FeLa2MoPb2 (P-4m2); SevenNet-0 (machine-learned potential); cell volume per atom 25.8 A^3/atom
anti-Ruddlesden–Popper As2Ba4O (I4/mmm), +0.8% (100) biaxial strain; SevenNet-l3i5 (machine-learned potential); cell volume per atom 34.4 A^3/atom
AgCl6Cs2Y (Fm-3m); DFT-PBEsol; cell volume per atom 29.5 A^3/atom
ordered Hg0.5Zn0.5S0.25Se0.75 (Pm); SevenNet-l3i5 (machine-learned potential); cell volume per atom 26.2 A^3/atom
wurtzite CuI (P6_3mc), under uniaxial strain of +1% in the [0001] direction; AM05; cell volume per atom 26.5 A^3/atom [measured: unstrained CuI (P63mc): volume 28.51 Å³/atom (diffraction)]
γ-AlTi (P4/mmm), at a pressure of 6 GPa; DFT-PBEsol; cell volume per atom 15.1 A^3/atom
Cd2Mg2Te7Zn3 (R3m); DFT-PBE; cell volume per atom 32.9 A^3/atom
ordered Sn0.25Ge0.5Si0.25O2 (Cmmm); DFT-PBEsol; cell volume per atom 9.7 A^3/atom
ordered MgS0.5Se0.5 (P3m1); DFT-PBE; cell volume per atom 24.9 A^3/atom
ordered Sn0.25Ge0.25Si0.5Se2 (Imm2); DFT-PBEsol; cell volume per atom 23.2 A^3/atom
F3Hg3N (Pm-3m); DFT-PBEsol; cell volume per atom 15.7 A^3/atom
Ag5CdGe2 (Pmm2); PET-OMAD-S (machine-learned potential); cell volume per atom 17.3 A^3/atom
TiZrC2 (P4/mmm); MACE-MPA-0 (machine-learned potential); cell volume per atom 11.9 A^3/atom
CrFeNi2P2 (P-62m), +3% (0001) biaxial strain; DFT-PBE; cell volume per atom 11.6 A^3/atom
Cd5HgS6 (Cm), +0.5% (001) biaxial strain; DFT-PBEsol; cell volume per atom 25.1 A^3/atom
BiGe2SbTe5 (P3m1); DFT (LDA); cell volume per atom 28.6 A^3/atom
As2Pt (Pnnm); DFT-PBEsol; cell volume per atom 18.5 A^3/atom [measured: As2Pt (Pa-3): volume 17.70 Å³/atom (diffraction)]
CuScNF (P3m1); BLYP; cell volume per atom 15.8 A^3/atom
TiMoCu6 (Pmm2); PET-OMAD-S (machine-learned potential); cell volume per atom 12.4 A^3/atom
ordered Cd0.5Zn0.5O (Cm), -1.5% (001) biaxial strain; DFT-PBE; cell volume per atom 14.4 A^3/atom
CuOSY (Pmm2), at a pressure of 5 GPa; DFT-PBE; cell volume per atom 16.5 A^3/atom
ordered Si0.5Sn0.5 (I2_12_12_1); DFT-PBEsol; cell volume per atom 26.6 A^3/atom
PbHgTe2 (R3m), +3.6% biaxial strain in the (0001) plane; PBE+D3(BJ); cell volume per atom 39.0 A^3/atom
FeMnNi6 (P4/mmm); RPBE; cell volume per atom 11.6 A^3/atom